First-principles data

PET-MAD-S 1.6 (machine-learned potential) predicts that Ag5AuCu10 in Immm has a polycrystalline shear wave velocity of 2.013 km s⁻¹ and a Debye temperature from elastic constants of 280.9 K. LDA gives the (1 1 0) surface plane of ordered PbSe0.5Te0.5 in #129 (d_slab = 9.4 Å) a theoretical E_gap of 0.67 eV. As measured, bulk PbSe0.5Te0.5 (alloy, Fm-3m) has a band gap of 0.3 eV (300 K, optical gap). optB86b-vdW gives indium at the hafnium position in HfSi2 in #15 (1-in-10 replacement) (remark: doubtful: it includes the strain energy of another functional's geometry) a substitution energy of 4.78 eV. r2SCAN predicts that a neutral antimony vacancy (site 2 of 2) in Y5ZrSb6 in #12 (36-atom supercell, referenced to the pure elements) has a formation energy of 3.62 eV. LDA gives the (001) surface of ScAgTe2 in P-421m (13.7 Å film) a theoretical E_gap of 0.80 eV. mBEEF gives a 2D slab of ordered GeSe0.75Te0.25 in #11 (1-layer) an IP of 4.83 eV. HSE06 gives the (1 1 0) surface plane of Rh2NiSn in #225 (d_slab = 4.3 Å) (remark: doubtful) a work function Φ of 4.53 eV. PBEsol predicts that a neutral magnesium vacancy in CaMg4Ag2 in #136 (28-site supercell) has an electronic density of states near the Fermi level (within about 0.4 eV) of 0.433 states/eV per atom. PBEsol predicts that the (0 1 0) surface plane of Ca4AuAgN2 in #38 (d_slab = 8.8 Å) has a work function Φ of 3.07 eV. r2SCAN predicts that strontium at the tantalum position in TaSi2 in #153 (1-in-9 replacement) has an electronic density of states near the Fermi level (within about 0.4 eV) of 0.265 states/eV per atom. TM gives tantalum at the hafnium position in Hf4Co7Ge6 in #229 (1-in-8 replacement) (remark: doubtful: it includes the strain energy of another functional's geometry) a substitution energy of 1.34 eV. HSE06 predicts that neutral interstitial hydrogen in FeIr7 in #225 (32-site supercell) has an electronic density of states near the Fermi level (within about 0.4 eV) of 0.562 states/eV per atom, a M_tot per cell of 0.027 μB and a maximum spin magnetic moment on a single atom of 3.731 μB. r2SCAN+D3(BJ) gives a 2D slab of HfTaTi2Se8 in #8 (1-layer) an enthalpy of formation of -1.16 eV per atom. HISS gives InAl2AsSb2 in Imm2 a theoretical lowest direct band-gap energy E_dir of 1.829 eV and a hole effective mass m_h* harmonically averaged over directions of 0.192 m_0. GAM gives chromium at the vanadium position in scheelite ScVO4 (1-in-4 replacement) (remark: doubtful: it includes the strain energy of another functional's geometry) a substitution energy of 2.45 eV. HSEsol gives the (1 1 0) surface plane of MgY5Sc4 in #123 (d_slab = 9.7 Å) a work function Φ of 2.83 eV.